DFT results

NiCuSrAs2(100) surface in I-4m2, 8.3 Å slab by PBE → density of states within about 0.2 eV of the Fermi level 0.446 states/eV per atom
WC-type CrC(11-20) surface, 4.0 Å slab by PBEsol (remark: doubtful) → density of states within about 0.2 eV of the Fermi level 0.858 states/eV per atom
TiHfO4 in Pc, point defect V_Hf^×, 24-atom host supercell by PBEsol → largest spin moment on one atom 0.517 μB
MoWTe2S2, free-standing 2D crystal by PBEsol (remark: doubtful) → energy of mixing from WMoTe4 and WMoS4 as such sheets -86.53 meV/atom
willemite-II Si3N4 in I-43d, point defect O_i^×, supercell size: 56 atoms, chemical potential limit: N-rich by PBEsol → formation energy 1.74 eV
Pb3GeSi3C5 in P3m1, point defect V_Pb^× (site 1 of 3), 36-atom host supercell by LDA (remark: doubtful: the moment doesn't fit the electron count, so bands are partly filled on this k-mesh) → net spin moment of the cell 2.75 μB, largest spin moment on one atom 0.813 μB
SnSi3O8 in C2/m, point defect V_O^× (next to 2 Si and 1 Sn), 48-atom supercell, referenced to the pure elements by r²SCAN+D3(BJ) → formation energy 5.18 eV
ε-InSe in P-6m2, free-standing 2D crystal, 2-layer by HSE06 → electron affinity 4.29 eV; vs expt.: InSe (layered, R3m): electron affinity 4.45 eV (few layers)
AuMg, (110) film, about 9 Å thick by PBEsol → work function 4.10 eV
buetschliite (CaK2C2O6) by r2SCAN → lattice constant a 5.395 Å, lattice constant c 17.97 Å; vs expt.: a = 5.38, c = 18.12 Å (X-ray diffraction)
IrNiGe in P4/nmm, point defect Co_Ni, 25% Co doping by PBEsol (remark: doubtful: the average over energy may be far from the value at the Fermi level itself, and can even change the other way) → density of states within about 0.4 eV of the Fermi level 0.827 states/eV per atom
Na3Bi in Fm-3m, Ge substituting for Bi, 1 in 8 by PBEsol → lattice constant a 7.569 Å, mean distance from the doped site to its 8 nearest neighbours 3.183 Å, change in volume per atom -1.170 %